First-principles data

r2SCAN gives CsLiBa2TiNb2O10 (P4/nmm, #129) a volume of 13.8 Å³ per atom. HSE06 predicts that Mn2TiO5 (P-1, #2) has a volume of 10.7 Å³ per atom. r2SCAN+rVV10 gives W3TeS5 (Cmc2_1, #36) a volume of 19.8 Å³ per atom. r2SCAN predicts that LiCdZnGaO4 (Pc, #7) has a volume of 12.2 Å³ per atom. r2SCAN gives KAl7Si2F30 (P-3) a volume of 11.2 Å³ per atom. HSE06 gives BaSrZrO4 (Pnma) a volume of 16.1 Å³ per atom. r2SCAN gives TiAl2Ge (Cmcm, #63) a volume of 16.0 Å³ per atom. r2SCAN+rVV10 gives KLa4InTe4 (P2/m, #10) a volume of 36.0 Å³ per atom. r2SCAN gives LaCu6Ti8O24 (Pm-3) a volume of 10.3 Å³ per atom. r2SCAN gives Ag2Pd2O7 (Fd-3m, #227) a volume of 11.3 Å³ per atom. r2SCAN+U gives Ni7Ga2O10 (P2_1/m, #11) a volume of 9.5 Å³ per atom. PBE0 gives EuZr6WO16 (P1) a volume of 12.0 Å³ per atom. r2SCAN predicts that ordered Hg0.5Cd0.5SiAs2 (I-4, #82) has a volume of 24.0 Å³ per atom. r2SCAN gives Ca9As2Se6 (Cmcm) a volume of 27.3 Å³ per atom. r2SCAN predicts that Zr5MoN6 (C2/m) has a volume of 11.7 Å³ per atom. r2SCAN predicts that Ba3HfO5 (P4/nmm, #129) has a volume of 19.0 Å³ per atom. r2SCAN+rVV10 predicts that Rb2Ni9In11 (R-3m, #166) has a volume of 20.5 Å³ per atom. rev-vdW-DF2 gives PoS2 (P-3m1) a volume of 26.1 Å³ per atom. r2SCAN+rVV10 gives Hg32Be7RhSe40 (P-4, #81) a volume of 26.2 Å³ per atom. HSE06 predicts that MgNiZrTi3O10 (P2/m, #10) has a volume of 11.8 Å³ per atom. r2SCANh predicts that Ag3VS4 (I-42m, #121) has a volume of 22.2 Å³ per atom. r2SCAN predicts that Ni2Pt3 (I4/mmm, #139) has a volume of 13.6 Å³ per atom. r2SCAN predicts that Sc2Si2O7 (P4_12_12, #92) has a volume of 10.7 Å³ per atom. Measurements on Sc2Si2O7 (C2/m) find a volume of 11.47 Å³/atom (diffraction). r2SCAN predicts that Ni2Pd4GaSi5 (Pmc2_1, #26) has a volume of 14.0 Å³ per atom. r2SCAN gives Ba2Nb2TeO10 (Pbca, #61) a volume of 15.1 Å³ per atom. When it is measured, the volume is 14.90 Å³/atom (diffraction). r2SCAN predicts that Na2Sr4(O2)5 (C2/m) has a volume of 15.5 Å³ per atom. r2SCAN+rVV10 gives GeOsSe (P2_1/c, #14) a volume of 17.3 Å³ per atom. r2SCAN+rVV10 gives NaSnN (P6_3mc, #186) a volume of 17.4 Å³ per atom. Experiment gives it a volume of 17.44 Å³/atom (220 K, diffraction). HSE06 gives AgBe2InSe4 (I-4) a volume of 21.8 Å³ per atom. r2SCAN predicts that Ta14InGa3SnC10 (P3m1) has a volume of 13.5 Å³ per atom. r2SCAN predicts that YRh3Si7 (R-3c, #167) has a volume of 15.0 Å³ per atom. r2SCAN predicts that ZnAl2P2S (Imm2, #44) has a volume of 20.2 Å³ per atom.